First-principles data

1. trigonal Nb₂CoNi₂Si₄ in #156: PET-OMat-S (machine-learned potential) volume 15 Å³ per atom
2. CeMnCuGe2 in I-4m2: MS-PBEl volume 18 Å³ per atom
3. tetragonal Mo₆SnSi in #123: PET-MAD-S 1.6 (machine-learned potential) volume 16 Å³ per atom
4. monoclinic In₄MgS₃ in #13: PBEsol volume 23 Å³ per atom
5. tetragonal Sc₄TiCd₅ in #123, biaxial ε_∥ = +0.5%, (110) plane: PBEsol volume 21 Å³ per atom
6. tetragonal Ag₉Au in #83: EAM (force field) volume 17 Å³ per atom
7. beta-cristobalite silicon(IV) oxide in #227: CHGNet 0.3.0 (machine-learned potential) volume 17 Å³ per atom; vs measured: volume = 15.04 Å³/atom (diffraction)
8. hexagonal Pd₃Cd in #194: HISS volume 16 Å³ per atom
9. orthorhombic TaTiCo₆ in #25, biaxial ε_∥ = +2%, (001) plane: PET-OMat-S (machine-learned potential) volume 12 Å³ per atom
10. monoclinic FeCoPdNi in #10, biaxial ε_∥ = +0.5%, (001) plane: WC volume 12 Å³ per atom
11. monoclinic C₇H₄BrNS in #4, at a pressure of 1.5 GPa: rVV10 volume 11 Å³ per atom
12. trigonal In₂Ga₂PSb₃ in #156, at a pressure of 4 GPa: HSE06 volume 28 Å³ per atom
13. rhombohedral InGa₃S₄ in #160: HSE06+D3 volume 23 Å³ per atom
14. tetragonal Ni₅Pt₃ in #119: MACE-MPA-0 (machine-learned potential) volume 13 Å³ per atom
15. Li5PO in P4/mmm: LDA volume 11 Å³ per atom
16. B19 MoPt, biaxial ε_∥ = +1.5%, (001) plane: mBEEF volume 15 Å³ per atom